Relaxed structures from a DFT study of K on Ge's site in GeO2 (P3121)

They can include metastable forms and reference structures, such as a clean host or a free molecule. Learned potentials proposed many of the starting structures, and made any amorphous part.

A periodic cell (Ge23KO48, charge -3), relaxed in r2SCAN with forces of up to 0.27 eV/Å left:
72
Lattice="-4.9875 -8.6387 0 -9.9751 0 0 0 0 -11.3487" pbc="T T T"
Ge -3.933 -5.879 -11.15
O -4.48 -4.193 -11.019
Ge -10.766 -2.287 -10.862
O -1.48 -0.651 -10.763
O -9.399 -4.914 -10.72
O -6.328 -2.313 -10.161
O -8.508 -7.397 -10.063
O -11.555 -3.587 -9.874
O -4.601 -6.672 -9.74
Ge -5.489 -3.76 -9.612
K -8.025 -0.006 -9.462
Ge -2.446 -0.002 -9.461
Ge -10.477 -4.878 -9.305
O -9.599 -1.967 -9.171
O -6.565 -5.054 -9.045
O -3.514 -1.249 -8.858
O -11.327 -6.318 -8.759
O -6.465 -7.989 -8.163
O -4.413 -3.729 -8.195
Ge -5.774 -6.355 -8.057
O -9.467 -4.449 -7.896
Ge -8.924 -2.761 -7.766
Ge -3.6 -2.337 -7.486
O -6.394 -0.212 -7.509
O -7.175 -2.689 -7.386
Ge -10.981 -7.179 -7.205
O -4.232 -6.668 -7.199
O -9.237 -7.122 -6.957
O -2.035 -2.849 -6.879
O -6.697 -5.883 -6.449
O -9.439 -2.06 -6.209
O -4.545 -1.668 -6.176
Ge -6.351 -1.639 -6.157
O -11.809 -6.221 -5.934
Ge -8.274 -6.229 -5.777
Ge -3.591 -6.177 -5.642
Ge -11.036 -2.248 -5.518
O -4.054 -4.534 -5.215
O -1.483 -0.576 -5.155
O -7.043 -0.332 -5.16
O -9.209 -4.892 -5.064
O -6.352 -2.83 -4.676
O -14.041 -7.267 -4.308
O -8.371 -7.286 -4.339
O -11.212 -3.299 -4.122
Ge -5.211 -3.957 -3.981
Ge -13.034 -8.636 -3.784
Ge -7.418 -8.636 -3.789
Ge -10.194 -4.676 -3.589
O -6.221 -5.339 -3.448
O -9.054 -1.362 -3.25
O -3.368 -1.36 -3.244
O -11.334 -5.802 -2.892
O -4.225 -3.744 -2.506
O -12.019 -8.305 -2.414
O -6.481 -8.055 -2.417
O -9.034 -4.098 -2.36
Ge -6.046 -6.387 -2.05
Ge -8.574 -2.458 -1.923
Ge -3.281 -2.41 -1.8
O -6.817 -2.415 -1.632
Ge -11.332 -6.997 -1.416
O -9.526 -6.97 -1.398
O -4.452 -6.587 -1.355
O -1.708 -2.762 -1.122
O -7.02 -5.789 -0.688
O -4.243 -1.512 -0.623
O -9.218 -1.98 -0.362
Ge -5.985 -1.456 -0.366
O -12.161 -5.951 -0.187
O -11.377 -8.424 -0.061
Ge -8.585 -6.304 -0.084

A periodic cell (Ge23KO48, charge -1), relaxed in r2SCAN with forces of up to 0.32 eV/Å left:
72
Lattice="-4.9875 -8.6387 0 -9.9751 0 0 0 0 -11.3487" pbc="T T T"
Ge -8.557 -6.154 -11.295
O -4.337 -4.108 -11.285
Ge -1.236 -2.059 -11.313
Ge -5.949 -1.745 -10.904
O -9.003 -4.56 -10.756
O -1.699 -0.438 -10.761
O -6.479 -0.089 -10.192
O -11.435 -3.266 -10.064
O -8.793 -7.307 -9.962
O -4.158 -6.186 -9.943
O -6.049 -2.971 -9.687
Ge -5.037 -4.512 -9.596
Ge -2.798 -0.01 -9.456
K -9.131 -0.02 -9.414
Ge -10.027 -4.163 -9.327
O -11.042 -5.695 -9.24
O -9.173 -2.502 -8.95
O -3.808 -1.357 -8.967
O -6.45 -5.411 -8.877
O -11.462 -8.58 -8.715
O -4.027 -4.106 -8.158
O -6.712 -8.218 -8.129
Ge -10.959 -6.914 -8.014
Ge -6.244 -6.591 -7.6
O -9.326 -4.587 -7.623
Ge -3.595 -2.506 -7.626
Ge -8.678 -2.947 -7.313
O -9.477 -7.264 -7.08
O -4.591 -7.022 -7.131
O -1.913 -2.607 -7.081
O -6.961 -2.835 -6.963
O -11.929 -6.399 -6.582
O -4.434 -1.847 -6.214
O -7.063 -6.049 -6.149
O -9.409 -1.814 -6.132
Ge -13.532 -6.362 -5.877
Ge -8.776 -6.26 -5.778
Ge -6.088 -2.046 -5.659
Ge -1.134 -1.909 -5.657
O -4.145 -4.786 -5.294
O -6.7 -0.462 -5.206
O -1.803 -0.354 -5.19
O -9.145 -4.652 -5.096
O -13.651 -7.321 -4.386
O -8.874 -7.289 -4.312
O -6.199 -3.055 -4.22
O -11.237 -2.927 -4.217
Ge -5.132 -4.41 -3.865
Ge -12.633 -8.627 -3.789
Ge -7.827 -8.605 -3.797
Ge -10.124 -4.188 -3.699
O -6.232 -5.678 -3.338
O -11.177 -5.551 -3.339
O -3.881 -1.285 -3.272
O -8.664 -1.282 -3.169
O -4.14 -3.932 -2.488
O -6.771 -8.255 -2.41
O -11.641 -8.169 -2.402
O -9.121 -3.824 -2.282
Ge -6.09 -6.714 -1.913
Ge -11.044 -6.587 -1.921
Ge -3.753 -2.326 -1.827
Ge -8.525 -2.255 -1.689
O -9.388 -6.795 -1.373
O -4.39 -6.826 -1.447
O -2.047 -2.56 -1.435
O -6.916 -2.23 -0.998
O -11.917 -5.837 -0.594
O -6.872 -6.05 -0.474
O -4.46 -1.391 -0.478
O -9.552 -1.627 -0.412
Ge -3.655 -5.736 -0.225

A periodic cell (Ge23KO48, charge +1), relaxed in r2SCAN with forces of up to 0.51 eV/Å left:
72
Lattice="-4.9875 -8.6387 0 -9.9751 0 0 0 0 -11.3487" pbc="T T T"
Ge -8.637 -6.271 -11.298
Ge -1.28 -2.066 -11.225
Ge -6.516 -2.187 -11.129
O -9.21 -4.691 -10.798
O -1.9 -0.473 -10.841
O -3.798 -4.137 -10.45
O -7.431 -0.921 -10.231
O -6.458 -3.378 -9.85
O -8.703 -7.26 -9.838
O -11.209 -3.064 -9.805
K -13.375 -7.378 -9.573
O -8.504 -1.493 -9.448
Ge -2.755 -0.002 -9.353
Ge -10.133 -4.389 -9.3
Ge -5.103 -4.329 -9.277
O -5.802 -5.926 -9.045
O -3.786 -1.336 -8.854
O -11.122 -5.763 -8.841
O -6.575 -8.343 -8.048
O -9.055 -3.818 -8.032
O -11.717 -8.457 -7.796
O -4.325 -3.904 -7.76
Ge -8.299 -2.228 -7.753
Ge -10.98 -6.966 -7.474
Ge -5.94 -6.788 -7.494
Ge -3.537 -2.36 -7.436
O -9.227 -6.994 -7.108
O -1.839 -2.661 -7.111
O -4.264 -6.929 -6.993
O -6.761 -2.612 -6.995
O -9.293 -1.478 -6.459
O -6.779 -5.989 -6.176
O -11.727 -6.015 -6.112
O -4.271 -1.638 -5.995
Ge -10.873 -1.932 -5.814
Ge -8.459 -6.292 -5.709
Ge -13.362 -6.331 -5.574
Ge -5.976 -1.873 -5.596
O -9.052 -4.716 -5.211
O -1.646 -0.436 -5.212
O -3.973 -4.78 -4.904
O -6.516 -0.361 -4.895
O -11.098 -2.985 -4.395
O -13.748 -7.447 -4.256
O -8.684 -7.357 -4.304
O -6.141 -3.018 -4.22
Ge -10.235 -4.449 -3.951
Ge -2.765 -0.144 -3.892
Ge -5.259 -4.449 -3.774
Ge -7.717 -0.079 -3.639
O -11.241 -5.833 -3.496
O -8.718 -1.496 -3.351
O -6.389 -5.709 -3.343
O -3.893 -1.389 -3.275
O -6.853 -8.44 -2.4
O -9.415 -4.127 -2.406
O -11.889 -8.223 -2.138
O -4.42 -3.944 -2.125
Ge -6.282 -6.837 -1.972
Ge -11.083 -6.663 -1.939
Ge -8.796 -2.557 -1.944
Ge -4.012 -2.17 -1.734
O -4.524 -7.025 -1.636
O -9.52 -7.075 -1.262
O -7.188 -2.822 -1.274
O -2.495 -2.861 -1.019
O -11.759 -5.502 -0.771
Ge -3.367 -4.753 -0.682
O -9.783 -1.744 -0.742
O -7.014 -6.067 -0.585
O -4.362 -6.251 -0.424
O -4.968 -1.532 -0.409

A periodic cell (Ge23KO48, charge +3), relaxed in r2SCAN with forces of up to 0.18 eV/Å left:
72
Lattice="-4.9875 -8.6387 0 -9.9751 0 0 0 0 -11.3487" pbc="T T T"
Ge -8.636 -6.172 -11.259
Ge -11.094 -1.974 -11.277
O -4.26 -4.36 -10.858
O -1.688 -0.346 -10.923
O -9.406 -4.666 -10.842
O -6.383 -2.663 -10.178
K -10.94 -8.392 -9.965
O -8.612 -7.196 -9.837
O -11.327 -2.931 -9.819
Ge -5.373 -4.007 -9.525
Ge -7.51 -8.52 -9.433
Ge -10.28 -4.268 -9.349
O -6.294 -5.424 -9.039
O -11.255 -5.667 -8.851
O -3.686 -1.108 -8.931
O -8.228 -1.088 -8.834
O -13.209 -8.412 -8.335
O -6.401 -8.113 -8.145
O -9.094 -3.821 -8.128
O -4.38 -3.685 -8.123
O -11.902 -8.282 -7.576
Ge -6.01 -6.471 -7.624
Ge -3.557 -2.238 -7.58
Ge -8.46 -2.32 -7.477
Ge -11.172 -6.623 -7.366
O -4.344 -6.55 -7.075
O -1.899 -2.622 -7.126
O -9.496 -7.062 -7.046
O -6.831 -2.655 -6.908
O -6.933 -5.989 -6.207
O -9.365 -1.689 -6.106
O -4.334 -1.576 -6.128
O -11.885 -5.859 -5.958
Ge -8.575 -6.35 -5.717
Ge -11.053 -2.006 -5.693
Ge -5.959 -1.913 -5.57
Ge -13.561 -6.218 -5.535
O -9.273 -4.794 -5.259
O -1.652 -0.413 -5.204
O -4.136 -4.666 -4.926
O -6.598 -0.384 -4.917
O -8.754 -7.374 -4.28
O -11.342 -3.113 -4.331
O -13.81 -7.417 -4.229
O -6.177 -2.924 -4.121
Ge -10.402 -4.546 -3.949
Ge -2.743 -0.099 -3.877
Ge -7.9 -0.195 -3.78
Ge -5.347 -4.392 -3.712
O -11.353 -5.967 -3.401
O -3.72 -1.518 -3.444
O -6.413 -5.711 -3.33
O -8.92 -1.496 -3.253
O -6.853 -8.384 -2.367
O -9.539 -4.232 -2.427
O -11.786 -8.451 -2.157
O -4.231 -4.072 -2.203
Ge -8.822 -2.709 -1.959
Ge -6.296 -6.79 -1.927
Ge -3.572 -2.34 -1.919
Ge -11.131 -6.67 -1.817
O -7.124 -3.148 -1.622
O -4.594 -6.807 -1.424
O -2.012 -2.728 -1.273
O -9.622 -7.105 -1.085
O -7.231 -0.41 -0.875
Ge -3.832 -5.346 -0.85
O -4.667 -1.594 -0.769
O -7.044 -5.944 -0.581
O -12.13 -5.835 -0.637
Ge -6.334 -2.075 -0.504
O -9.428 -1.965 -0.483

A periodic cell (Ge23KO48, charge +3, atomic moments summing to 1.6 μB), relaxed in r2SCAN with forces of up to 0.57 eV/Å left:
72
Lattice="-4.9875 -8.6387 0 -9.9751 0 0 0 0 -11.3487" pbc="T T T"
Ge -8.597 -6.282 -11.324
Ge -6.217 -2.198 -11.222
Ge -1.193 -2.006 -11.208
O -9.204 -4.689 -10.886
O -1.859 -0.433 -10.802
O -3.523 -4.146 -10.441
O -6.252 -3.616 -10.228
O -7.033 -0.989 -10.096
K -14.128 -8.054 -9.989
O -8.825 -7.29 -9.886
O -10.984 -2.88 -9.708
O -8.004 -1.697 -9.533
Ge -4.957 -4.463 -9.428
Ge -10.107 -4.377 -9.407
Ge -2.862 -0.024 -9.383
O -5.684 -6.04 -9.117
O -11.244 -5.657 -9.001
O -3.897 -1.368 -8.913
O -12.04 -8.212 -8.056
O -8.959 -4.23 -8.07
O -6.74 -8.326 -8.038
O -4.456 -3.944 -7.826
Ge -11.187 -6.712 -7.589
Ge -6.022 -6.788 -7.547
Ge -3.708 -2.392 -7.481
O -9.528 -7.067 -7.07
O -2.029 -2.685 -7.05
O -4.452 -7.081 -6.829
Ge -8.604 -3.263 -6.68
O -6.918 -2.868 -6.655
O -6.987 -5.901 -6.362
O -11.944 -5.921 -6.207
O -9.501 -1.85 -6.198
O -4.434 -1.622 -6.068
Ge -8.591 -6.332 -5.804
Ge -1.218 -1.927 -5.699
Ge -13.551 -6.221 -5.565
O -9.114 -4.581 -5.373
Ge -6.039 -1.923 -5.439
O -1.771 -0.328 -5.236
O -6.707 -0.342 -5.069
O -4.147 -4.639 -4.991
O -8.694 -7.191 -4.278
O -11.313 -2.97 -4.257
O -13.682 -7.195 -4.104
Ge -10.213 -4.274 -3.889
O -6.111 -2.899 -3.947
Ge -7.749 -8.61 -3.831
Ge -12.711 -8.592 -3.678
O -11.009 -5.807 -3.635
Ge -5.219 -4.369 -3.637
O -8.782 -1.312 -3.319
O -3.821 -1.305 -3.31
O -6.271 -5.686 -3.21
O -9.219 -3.966 -2.482
O -6.777 -8.39 -2.385
O -11.729 -8.199 -2.253
Ge -10.923 -6.649 -2.069
O -4.222 -3.896 -2.103
Ge -6.171 -6.829 -1.854
Ge -8.693 -2.376 -1.922
Ge -3.777 -2.11 -1.777
O -4.454 -7.151 -1.426
O -9.346 -7.013 -1.406
O -7.053 -2.574 -1.354
O -2.279 -2.82 -1.064
O -11.608 -5.472 -0.935
Ge -3.199 -4.761 -0.701
O -9.637 -1.654 -0.623
O -4.297 -6.153 -0.366
O -6.917 -6.124 -0.444
O -4.693 -1.482 -0.433

A periodic cell (Ge23KO48, charge -2, atomic moments summing to 0.9 μB), relaxed in r2SCAN with forces of up to 0.30 eV/Å left:
72
Lattice="-4.9875 -8.6387 0 -9.9751 0 0 0 0 -11.3487" pbc="T T T"
Ge -8.554 -6.182 -11.29
O -4.227 -4.113 -11.296
Ge -11.164 -2.097 -11.311
Ge -6.04 -1.768 -11.113
O -1.663 -0.474 -10.766
O -9.042 -4.617 -10.71
O -6.71 -0.222 -10.63
O -11.425 -3.326 -10.097
O -8.764 -7.333 -9.967
O -4.239 -6.203 -9.945
O -6.064 -2.974 -9.844
Ge -5.051 -4.472 -9.649
Ge -2.746 -0.01 -9.454
K -9.014 -0.065 -9.426
Ge -10.05 -4.228 -9.266
O -11.089 -5.678 -9.044
O -3.761 -1.345 -8.964
O -6.447 -5.357 -8.861
O -9.275 -2.564 -8.876
O -11.705 -8.474 -8.308
O -4.065 -4.069 -8.185
O -6.653 -8.18 -8.144
Ge -11.067 -6.93 -7.808
Ge -6.173 -6.553 -7.613
O -9.163 -4.662 -7.552
Ge -3.586 -2.493 -7.635
Ge -8.644 -2.976 -7.279
O -4.521 -6.966 -7.118
O -1.906 -2.622 -7.084
O -9.487 -7.251 -7.02
O -6.923 -2.766 -7.01
O -11.89 -6.177 -6.361
O -4.407 -1.812 -6.216
O -6.993 -6.038 -6.146
O -9.392 -1.871 -6.085
Ge -13.537 -6.307 -5.798
Ge -8.732 -6.171 -5.843
Ge -6.079 -1.956 -5.702
Ge -1.129 -1.947 -5.648
O -4.218 -4.744 -5.278
O -6.717 -0.395 -5.203
O -1.731 -0.363 -5.196
O -9.122 -4.623 -5.04
O -13.718 -7.323 -4.346
O -8.793 -7.216 -4.348
O -6.231 -2.969 -4.26
O -11.312 -3.006 -4.248
Ge -5.185 -4.323 -3.859
Ge -12.683 -8.632 -3.783
Ge -7.778 -8.544 -3.841
Ge -10.198 -4.258 -3.699
O -11.228 -5.626 -3.3
O -6.276 -5.578 -3.293
O -3.807 -1.245 -3.323
O -8.721 -1.3 -3.198
O -4.118 -3.886 -2.534
O -11.67 -8.23 -2.39
O -6.722 -8.204 -2.445
O -9.234 -3.869 -2.27
Ge -11.048 -6.665 -1.879
Ge -6.073 -6.663 -1.915
Ge -3.688 -2.295 -1.881
Ge -8.543 -2.322 -1.75
O -4.369 -6.787 -1.466
O -1.989 -2.539 -1.465
O -9.371 -6.825 -1.381
O -6.895 -2.491 -1.204
O -4.47 -1.421 -0.571
O -6.87 -6.042 -0.465
O -11.88 -5.911 -0.53
O -9.495 -1.687 -0.412
Ge -3.622 -5.769 -0.188

A periodic cell (Ge23KO48, atomic moments summing to 0.8 μB), relaxed in r2SCAN with forces of up to 0.46 eV/Å left:
72
Lattice="-4.9875 -8.6387 0 -9.9751 0 0 0 0 -11.3487" pbc="T T T"
Ge -8.639 -6.153 -11.259
O -4.644 -4.024 -11.221
Ge -5.756 -2.202 -11.066
O -9.022 -4.517 -10.786
O -1.677 -0.345 -10.821
O -11.495 -3.156 -10.158
O -6.15 -0.097 -10.116
O -4.21 -6.112 -10
O -8.733 -7.243 -9.857
K -13.968 -8.63 -9.472
Ge -7.735 -8.634 -9.458
Ge -5.136 -4.562 -9.466
O -6.119 -2.965 -9.548
O -11.096 -5.668 -9.369
Ge -10.118 -4.067 -9.443
O -3.747 -1.38 -9.048
O -9.189 -2.507 -8.928
O -11.158 -8.533 -8.792
O -6.509 -5.47 -8.743
O -6.645 -8.29 -8.108
O -4.028 -4.112 -8.136
Ge -10.743 -6.463 -7.866
O -9.619 -4.598 -7.697
Ge -3.64 -2.481 -7.655
Ge -6.194 -6.685 -7.513
Ge -8.776 -3.027 -7.289
O -4.488 -6.996 -7.153
O -1.971 -2.597 -7.088
O -9.38 -7.188 -6.989
O -7.065 -2.999 -6.888
O -11.855 -6.227 -6.495
O -4.55 -1.805 -6.307
O -9.453 -1.863 -6.123
O -6.949 -6.137 -6.025
Ge -13.487 -6.321 -5.851
Ge -6.161 -2.095 -5.667
Ge -1.179 -1.924 -5.67
Ge -8.652 -6.303 -5.612
O -4.147 -4.771 -5.256
O -6.742 -0.498 -5.205
O -1.78 -0.339 -5.202
O -9.134 -4.656 -5.14
O -13.652 -7.324 -4.399
O -8.835 -7.292 -4.167
O -6.167 -3.051 -4.185
O -11.279 -2.967 -4.248
Ge -5.15 -4.44 -3.835
Ge -7.671 -0.004 -3.783
Ge -2.789 -0.003 -3.789
Ge -10.142 -4.208 -3.735
O -11.155 -5.601 -3.387
O -3.842 -1.358 -3.411
O -6.287 -5.681 -3.325
O -8.66 -1.331 -3.179
O -6.778 -8.305 -2.367
O -4.149 -3.989 -2.423
O -11.753 -8.14 -2.348
O -9.15 -3.875 -2.307
Ge -3.665 -2.338 -1.96
Ge -6.177 -6.72 -1.899
Ge -11.161 -6.544 -1.896
Ge -8.509 -2.327 -1.72
O -1.966 -2.515 -1.536
O -4.476 -6.778 -1.441
O -9.556 -6.842 -1.247
O -6.877 -2.429 -1.079
O -12.065 -5.625 -0.686
O -4.406 -1.449 -0.593
O -6.973 -6.04 -0.488
O -9.483 -1.637 -0.422
Ge -3.802 -5.595 -0.294
Ge -1.211 -1.953 -0.053

A periodic cell (Ge23KO48, charge +2, atomic moments summing to 0.9 μB), relaxed in r2SCAN with forces of up to 0.32 eV/Å left:
72
Lattice="-4.9875 -8.6387 0 -9.9751 0 0 0 0 -11.3487" pbc="T T T"
Ge -8.634 -6.225 -11.304
Ge -1.172 -2.004 -11.266
O -4.254 -4.43 -10.871
O -9.279 -4.689 -10.782
O -1.757 -0.4 -10.845
K -11.658 -7.755 -10.452
O -8.863 -7.363 -9.964
O -11.369 -3.042 -9.862
O -6.367 -2.991 -9.887
Ge -10.252 -4.305 -9.356
Ge -5.262 -4.298 -9.409
Ge -2.768 0 -9.445
O -6.206 -5.723 -9.029
O -3.824 -1.331 -8.987
O -11.221 -5.695 -8.848
O -8.204 -1.127 -8.826
O -12.979 -8.509 -8.224
O -9.142 -3.821 -8.088
O -6.748 -8.257 -8.049
O -4.245 -3.945 -8.027
O -11.477 -8.431 -7.946
Ge -3.596 -2.367 -7.575
Ge -6.134 -6.687 -7.54
Ge -8.461 -2.336 -7.461
Ge -11.054 -6.746 -7.423
O -1.903 -2.573 -7.141
O -9.367 -6.939 -7.004
O -4.468 -6.858 -7.04
O -6.887 -2.776 -6.824
O -9.406 -1.537 -6.207
O -11.955 -6.042 -6.108
O -6.916 -5.939 -6.15
O -4.364 -1.68 -6.138
Ge -1.113 -1.81 -5.764
Ge -3.642 -6.3 -5.602
Ge -8.572 -6.182 -5.62
Ge -6.005 -1.917 -5.562
O -1.776 -0.253 -5.264
O -9.204 -4.582 -5.246
O -6.711 -0.37 -5.117
O -4.187 -4.71 -5.045
O -11.301 -2.839 -4.342
O -13.828 -7.395 -4.233
O -8.775 -7.226 -4.199
O -6.104 -2.875 -4.061
Ge -10.3 -4.21 -3.916
Ge -7.751 -8.615 -3.84
Ge -5.308 -4.387 -3.751
Ge -7.742 -0.04 -3.719
O -11.317 -5.612 -3.549
O -3.802 -1.335 -3.362
O -6.398 -5.66 -3.279
O -8.692 -1.425 -3.205
O -6.771 -8.337 -2.385
O -11.707 -8.147 -2.371
O -9.465 -3.985 -2.394
O -4.192 -3.999 -2.258
Ge -11.057 -6.537 -2.088
Ge -6.22 -6.753 -1.888
Ge -3.674 -2.225 -1.874
Ge -8.587 -2.548 -1.85
O -4.504 -6.755 -1.44
O -7.044 -3.384 -1.427
O -9.532 -6.919 -1.314
O -2.093 -2.651 -1.289
Ge -3.719 -5.271 -0.944
O -12.003 -5.687 -0.805
O -4.762 -1.643 -0.628
O -7.473 -0.997 -0.514
O -6.959 -6.097 -0.439
O -9.464 -1.98 -0.4
Ge -6.312 -2.373 -0.177

A periodic cell (Ge23KO48, charge +1), relaxed in r2SCAN with forces of up to 0.29 eV/Å left:
72
Lattice="-4.9875 -8.6387 0 -9.9751 0 0 0 0 -11.3487" pbc="T T T"
Ge -8.487 -6.169 -11.313
Ge -1.221 -1.919 -11.343
Ge -5.94 -1.854 -11.218
O -9.104 -4.599 -10.866
O -4.065 -4.984 -10.731
O -1.648 -0.335 -10.686
O -12.799 -8.008 -10.586
O -11.582 -3.223 -10.25
O -11.403 -8.301 -10.091
O -6.158 -3.034 -9.973
O -8.749 -7.241 -9.909
Ge -5.163 -4.445 -9.477
Ge -10.24 -4.2 -9.539
Ge -7.774 -8.612 -9.39
O -11.352 -5.665 -9.372
O -6.316 -5.674 -8.99
O -3.871 -1.303 -8.986
O -9.446 -2.741 -8.77
O -11.362 -8.259 -8.685
K -8.972 -0.351 -8.424
O -4.245 -3.996 -8.051
O -6.752 -8.241 -7.983
Ge -10.841 -6.5 -7.881
O -9.549 -4.965 -7.848
Ge -3.779 -2.37 -7.567
Ge -6.219 -6.626 -7.5
Ge -8.987 -3.348 -7.138
O -4.534 -6.849 -7.041
O -7.237 -3.022 -6.989
O -2.124 -2.506 -7.006
O -9.602 -7.328 -6.845
O -11.916 -5.995 -6.531
O -4.76 -1.748 -6.265
O -7.092 -5.917 -6.169
O -9.581 -1.959 -6.134
Ge -13.49 -6.109 -5.786
Ge -8.758 -6.276 -5.697
Ge -6.389 -2.123 -5.722
Ge -1.286 -1.82 -5.62
O -9.244 -4.533 -5.364
O -7.056 -0.527 -5.365
O -4.161 -4.562 -5.206
O -1.764 -0.197 -5.144
O -13.571 -7.091 -4.319
O -6.362 -3.042 -4.208
O -11.383 -2.899 -4.216
O -8.711 -7.048 -4.116
Ge -12.679 -8.527 -3.846
Ge -5.182 -4.284 -3.779
Ge -10.139 -4.075 -3.835
Ge -7.684 -8.417 -3.683
O -10.988 -5.567 -3.505
O -3.819 -1.099 -3.328
O -6.048 -5.705 -3.228
O -8.837 -1.04 -3.155
O -11.48 -8.172 -2.59
O -9.066 -3.722 -2.478
O -6.647 -8.196 -2.281
O -4.305 -3.753 -2.33
Ge -10.812 -6.617 -2.106
Ge -3.617 -2.183 -1.967
Ge -5.907 -6.677 -1.756
Ge -8.634 -2.138 -1.798
O -1.927 -2.345 -1.552
O -9.231 -6.927 -1.393
O -6.933 -2.093 -1.264
O -4.268 -7.061 -1.24
O -11.709 -5.772 -0.832
O -6.789 -5.937 -0.414
O -4.338 -1.5 -0.446
O -9.475 -1.706 -0.331
Ge -13.14 -6.35 -0.034

A periodic cell (Ge23KO48, charge +3), relaxed in HSE06 with forces of up to 0.11 eV/Å left:
72
Lattice="-4.9875 -8.6387 0 -9.9751 0 0 0 0 -11.3487" pbc="T T T"
Ge -8.606 -6.314 -11.317
Ge -6.23 -2.212 -11.282
Ge -1.176 -2.026 -11.191
O -9.2 -4.755 -10.841
O -1.814 -0.477 -10.75
O -3.521 -4.193 -10.442
O -6.206 -3.592 -10.275
O -7.048 -0.975 -10.228
K -14.101 -8.018 -9.979
O -8.775 -7.329 -9.908
O -10.949 -2.927 -9.739
O -7.982 -1.651 -9.594
Ge -10.078 -4.389 -9.39
Ge -4.948 -4.411 -9.433
Ge -2.813 -0.018 -9.376
O -5.641 -5.972 -9.089
O -11.2 -5.642 -8.952
O -3.855 -1.308 -8.869
O -6.704 -8.261 -8.069
O -8.953 -4.191 -8.067
O -12.044 -8.154 -8.009
O -4.49 -3.848 -7.865
Ge -11.192 -6.671 -7.552
Ge -6.008 -6.747 -7.566
Ge -3.73 -2.344 -7.472
O -9.567 -7.034 -7.025
O -2.083 -2.661 -7.033
O -4.483 -7.038 -6.807
Ge -8.608 -3.29 -6.66
O -6.955 -2.878 -6.575
O -7.021 -5.914 -6.415
O -11.995 -5.905 -6.213
O -9.54 -1.922 -6.195
O -4.487 -1.624 -6.079
Ge -8.578 -6.348 -5.805
Ge -1.231 -1.989 -5.695
Ge -13.567 -6.228 -5.553
O -9.099 -4.614 -5.365
Ge -6.051 -1.932 -5.413
O -1.763 -0.417 -5.209
O -4.175 -4.685 -4.961
O -6.718 -0.386 -5.02
O -8.621 -7.23 -4.321
O -11.312 -3.064 -4.306
O -13.66 -7.223 -4.136
Ge -10.195 -4.307 -3.895
O -6.041 -2.889 -3.934
Ge -7.716 -8.634 -3.839
Ge -12.714 -8.594 -3.665
O -10.92 -5.843 -3.621
Ge -5.206 -4.36 -3.621
O -8.777 -1.282 -3.28
O -3.757 -1.305 -3.274
O -6.268 -5.63 -3.171
O -9.232 -3.925 -2.519
O -6.769 -8.338 -2.421
O -11.762 -8.162 -2.261
Ge -10.943 -6.65 -2.061
O -4.19 -3.893 -2.102
Ge -6.194 -6.803 -1.872
Ge -8.716 -2.368 -1.929
Ge -3.748 -2.123 -1.777
O -4.496 -7.107 -1.447
O -9.412 -7.011 -1.354
O -7.104 -2.593 -1.358
O -11.664 -5.456 -1.003
O -2.288 -2.79 -1.024
Ge -3.228 -4.785 -0.696
O -9.662 -1.691 -0.64
O -6.961 -6.163 -0.473
O -4.726 -1.521 -0.494
O -4.321 -6.155 -0.394

A periodic cell (Ge23KO48, charge +2, net moment 1 μB), relaxed in HSE06 with forces of up to 0.32 eV/Å left:
72
Lattice="-4.9875 -8.6387 0 -9.9751 0 0 0 0 -11.3487" pbc="T T T"
Ge -11.114 -1.979 -11.301
O -6.789 -0.252 -11.02
O -9.339 -4.729 -10.867
O -4.182 -4.568 -10.799
O -1.675 -0.39 -10.818
K -14.038 -7.791 -10.131
O -8.775 -7.33 -9.986
O -6.281 -2.862 -9.961
O -11.234 -2.981 -9.889
Ge -7.706 -8.589 -9.469
Ge -5.25 -4.167 -9.463
Ge -10.231 -4.324 -9.426
O -6.199 -5.563 -9.048
O -11.218 -5.66 -8.91
O -3.693 -1.275 -8.944
O -8.314 -1.092 -8.585
O -11.454 -8.445 -8.261
O -6.631 -8.12 -8.179
O -9.092 -3.872 -8.187
O -4.245 -3.84 -8.094
O -7.793 -0.075 -7.783
Ge -11.004 -6.813 -7.624
Ge -6.145 -6.552 -7.601
Ge -3.555 -2.334 -7.57
Ge -8.47 -2.466 -7.411
O -4.477 -6.725 -7.166
O -9.358 -6.97 -7.104
O -1.917 -2.622 -7.071
O -6.875 -2.8 -6.836
O -11.9 -6.29 -6.234
O -6.959 -5.973 -6.19
O -4.381 -1.691 -6.174
O -9.404 -1.81 -6.109
Ge -13.551 -6.363 -5.73
Ge -8.6 -6.282 -5.693
Ge -11.072 -1.992 -5.672
Ge -5.98 -1.984 -5.582
O -9.243 -4.738 -5.227
O -1.707 -0.43 -5.205
O -4.048 -4.811 -5.053
O -6.647 -0.476 -5.061
O -13.802 -7.472 -4.412
O -8.722 -7.348 -4.315
O -11.263 -3.036 -4.29
O -6.014 -2.996 -4.149
Ge -2.728 -0.045 -3.864
Ge -5.184 -4.449 -3.817
Ge -10.218 -4.347 -3.839
Ge -7.767 -0.077 -3.791
O -11.214 -5.713 -3.432
O -6.303 -5.652 -3.317
O -8.783 -1.379 -3.263
O -3.723 -1.401 -3.346
O -6.793 -8.294 -2.421
O -11.89 -8.207 -2.353
O -9.261 -3.974 -2.426
O -4.167 -4.028 -2.261
Ge -11.163 -6.673 -1.988
Ge -6.279 -6.721 -1.934
Ge -8.65 -2.438 -1.891
Ge -3.603 -2.275 -1.877
O -4.616 -6.723 -1.366
O -7.002 -2.646 -1.36
O -9.597 -6.984 -1.339
O -2.03 -2.669 -1.292
Ge -3.756 -5.274 -0.944
O -12.092 -5.761 -0.801
O -7.107 -6.024 -0.589
O -4.522 -1.682 -0.56
O -9.486 -1.755 -0.511
Ge -8.729 -6.268 -0.013
Ge -6.181 -1.873 -0.037
